Simulation summary

mBJ gives Ge2STe [R3m] (remark: doubtful) a directional harmonic mean hole mass ⟨1/m_h*⟩⁻¹ of 0.131 m0.
MS2 predicts that lucabindiite (KAs4O6Cl) has a directional harmonic mean hole mass ⟨1/m_h*⟩⁻¹ of 1.376 m0.
LDA gives K2Te [Fm-3m] (under biaxial strain of -2% in the (001) plane) (remark: doubtful) a directional harmonic mean hole mass ⟨1/m_h*⟩⁻¹ of 4.788 m0.
GGA-PBE predicts that GeSiC2 [R3m] (under biaxial strain of +2.4% in the (0001) plane) has a directional harmonic mean hole mass ⟨1/m_h*⟩⁻¹ of 0.354 m0, a strain-induced change in total energy of 18.61 meV atom⁻¹ and an average in-plane stress (tensile positive) of 9.988 GPa.
rSCAN gives Tl2CdCl4 [I4/mmm] (remark: doubtful) a directional harmonic mean hole mass ⟨1/m_h*⟩⁻¹ of 0.775 m0.
r²SCAN predicts that wurtzite BeO has a directional harmonic mean hole mass ⟨1/m_h*⟩⁻¹ of 1.042 m0.
r²SCAN gives KYSe2 [R-3m] (on the lattice of KYS2) a directional harmonic mean hole mass ⟨1/m_h*⟩⁻¹ of 0.434 m0.
rSCAN gives NaCl-type CaSe a directional harmonic mean hole mass ⟨1/m_h*⟩⁻¹ of 0.427 m0.
LDA gives PbGeSeTe [R3m] a directional harmonic mean hole mass ⟨1/m_h*⟩⁻¹ of 0.098 m0.
LDA gives YScGaN3 [P3m1] (-2.25% biaxial strain in the (0001) plane, other dimensions held) a directional harmonic mean hole mass ⟨1/m_h*⟩⁻¹ of 0.601 m0.
LDA predicts that GaAl3Sb4 [P-4m2] has a directional harmonic mean hole mass ⟨1/m_h*⟩⁻¹ of 0.145 m0.
AM05 gives zinc-blende BeSe [F-43m] a directional harmonic mean hole mass ⟨1/m_h*⟩⁻¹ of 0.355 m0.
LDA predicts that BAlN2 [R-3m] has a directional harmonic mean hole mass ⟨1/m_h*⟩⁻¹ of 0.685 m0.
GGA-PBEsol predicts that BeWO4 [F-43m] (remark: doubtful) has a directional harmonic mean hole mass ⟨1/m_h*⟩⁻¹ of 2.250 m0.
GGA-PBEsol predicts that CaZn2As2 [P-3m1] (under 6 GPa) has a directional harmonic mean hole mass ⟨1/m_h*⟩⁻¹ of 0.155 m0.
As measured, unstrained TiCoSb (half-Heusler C1b, F-43m) has a hole mass of 1.9 m_e (single crystal, heavy holes, ARPES). GGA-PBEsol predicts that half-Heusler TiCoSb [F-43m] (under biaxial strain of -1.2% in the (001) plane) has a directional harmonic mean hole mass ⟨1/m_h*⟩⁻¹ of 0.763 m0, a strain-induced change in total energy of 5.082 meV atom⁻¹ and an average in-plane stress (tensile positive) of -3.998 GPa.
Experimentally, BP (F-43m) has a shear modulus of 136 GPa, a Young's modulus of 324 GPa, a C11 of 315 GPa (293 K) and a C12 of 100 GPa (293 K). GGA-PBEsol gives zinc-blende BP [F-43m] a directional harmonic mean hole mass ⟨1/m_h*⟩⁻¹ of 0.278 m0, a polycrystalline shear modulus in the Voigt-Reuss-Hill approximation of 163.7 GPa, a VRH Young's modulus of 371.2 GPa, a C11 of 345.8 GPa and a C12 of 80.32 GPa.
rSCAN gives HfSiC2 [P3m1] ([1-100] axis strained uniaxially by +2%) a directional harmonic mean hole mass ⟨1/m_h*⟩⁻¹ of 1.980 m0, a strain-induced change in total energy of 3.515 meV atom⁻¹ and a uniaxial stress σ (positive in tension) of 4.345 GPa.
r²SCAN predicts that fluorite CdF2 [Fm-3m] (under 6 GPa) has a directional harmonic mean hole mass ⟨1/m_h*⟩⁻¹ of 2.895 m0.
MS2 gives CsO3Cl [R3m] a directional harmonic mean hole mass ⟨1/m_h*⟩⁻¹ of 3.417 m0.
r²SCAN gives rutile SnO2 ((001) in-plane biaxial strain of -2.4%, no out-of-plane cell relaxation) a directional harmonic mean hole mass ⟨1/m_h*⟩⁻¹ of 1.344 m0, a strain-induced change in total energy of 21.55 meV atom⁻¹ and an average in-plane stress (tensile positive) of -12.18 GPa.
LDA gives GeSiO4 [I-4] (remark: doubtful) a directional harmonic mean hole mass ⟨1/m_h*⟩⁻¹ of 3.643 m0.
LDA gives BaMg2Sb2 [P-3m1] a directional harmonic mean hole mass ⟨1/m_h*⟩⁻¹ of 0.223 m0.
GGA-PBEsol gives Ga2AlN3 [I-4m2] (with the lattice vectors of In2AlN3) a directional harmonic mean hole mass ⟨1/m_h*⟩⁻¹ of 0.274 m0.
GGA-PBEsol gives InCl [Cmcm] a directional harmonic mean hole mass ⟨1/m_h*⟩⁻¹ of 0.301 m0, a polycrystalline shear modulus in the Voigt-Reuss-Hill approximation of 8.40 GPa, a VRH Young's modulus of 22.34 GPa, a Poisson's ratio from the Hill-averaged bulk and shear moduli of 0.330 and a longitudinal wave speed c_L in a polycrystal of 2.702 km s⁻¹.
LDA predicts that BaSrMo2O8 [I-4] (remark: doubtful) has a directional harmonic mean hole mass ⟨1/m_h*⟩⁻¹ of 2.481 m0.
As measured, unstrained CdTe (F-43m) has a hole mass of 0.72 mₑ (of the heavy hole). revTPSS predicts that CdTe ([111] axis strained uniaxially by -1%) has a directional harmonic mean hole mass ⟨1/m_h*⟩⁻¹ of 0.182 m0, a strain-induced change in total energy of 0.525 meV atom⁻¹ and a uniaxial stress σ (positive in tension) of -0.466 GPa.
GGA-PBEsol gives GaAlN2 [P3m1] a directional harmonic mean hole mass ⟨1/m_h*⟩⁻¹ of 0.672 m0, a polycrystalline shear modulus in the Voigt-Reuss-Hill approximation of 112.1 GPa, a VRH Young's modulus of 282.4 GPa, a C11 of 361.8 GPa and a C12 of 133.1 GPa.
MS2 gives GaInP2 [P-4m2] a directional harmonic mean hole mass ⟨1/m_h*⟩⁻¹ of 0.208 m0.
GGA-PBE predicts that LaYO3 [P3m1] (under 3 GPa) has a directional harmonic mean hole mass ⟨1/m_h*⟩⁻¹ of 1.107 m0.
GGA-PBEsol gives cubic BaCl2 [Fm-3m] (at 6 GPa) a directional harmonic mean hole mass ⟨1/m_h*⟩⁻¹ of 0.961 m0.
GLLB-SC predicts that zinc-blende BeTe has a directional harmonic mean hole mass ⟨1/m_h*⟩⁻¹ of 0.295 m0.